As measured, unstrained BN (F-43m) has a volume of 5.91 Å³/atom (diffraction). DFT-PBE gives BN [F-43m] (-2% biaxial strain in the (001) plane) a mean atomic volume of 6 Å3/atom. DFT-PBEsol predicts that TiSiC₂ [P6₃mc] has a mean atomic volume of 12 Å3/atom.